FrCuO (Cmcm, No. 63), (100) face, 6.1 Å thin film by MS0 → valence band maximum below the vacuum level 1.97 eV
Pb4CdS5 (I4, No. 79), (110) face, 19.4 Å thin film by HSE → valence band maximum below the vacuum level 4.83 eV
Ge2AlTaO6, Bi substituting for Ge in a sheet, 1 in 6 by LDA+U (remark: doubtful) → valence band maximum below the vacuum level 3.69 eV
rhombohedral tungsten disulfide, sheet, layer number N = 1 by TASK → valence band maximum below the vacuum level 5.82 eV; vs lab value: WS2 (R3m): ionisation energy 5.74 eV (film, 1 layer)
Cu2CdIn2Se5 (Cm, No. 8), (010) face, 8.3 Å thin film by N12 → valence band maximum below the vacuum level 4.78 eV
Rb2NiH4 (I4/mmm, No. 139), (100) face, 5.9 Å thin film by r²SCAN → valence band maximum below the vacuum level 3.08 eV
MgZn2Te3 (C222_1, No. 20), (110) face, 17.7 Å thin film by HLE16 → valence band maximum below the vacuum level 7.00 eV
Rb2HOCl (P2_1/m, No. 11), (010) face, 8.8 Å thin film by GGA-PBEsol → valence band maximum below the vacuum level 4.81 eV
ordered PtS0.5Se1.5 (Cm, No. 8), sheet, layer number N = 1 by LDA (remark: doubtful) → valence band maximum below the vacuum level 6.05 eV
NaAuSe2 (P2_1/c, No. 14), (010) face, 12.5 Å thin film by HSE12s+SOC → valence band maximum below the vacuum level 5.38 eV
BaInTaO5, (110) film, ≈11-Å-thick layer, indices in the ordered crystal's lattice basis by HISS → valence band maximum below the vacuum level 7.03 eV
Ba2ThCu2Se5 (C2/m, No. 12), (010) face, 4.2 Å thin film by HSE → valence band maximum below the vacuum level 5.14 eV
ordered Si0.5Ge0.5 (Fmmm, No. 69), (100) face, H-capped slab of thickness 13.7 Å by HSE → valence band maximum below the vacuum level 4.72 eV
ordered K0.6Na0.4I (Immm, No. 71), (010) face, 6.8 Å thin film by r²SCAN → valence band maximum below the vacuum level 6.08 eV
Na2LiCoH6, (110) film, about 7 Å thick, with fluorine in place of the outermost hydrogen by r²SCAN → valence band maximum below the vacuum level 5.88 eV
ordered Hg0.6Zn0.4Te (C2, No. 5), (100) face, 10.0 Å thin film by HISS → valence band maximum below the vacuum level 6.03 eV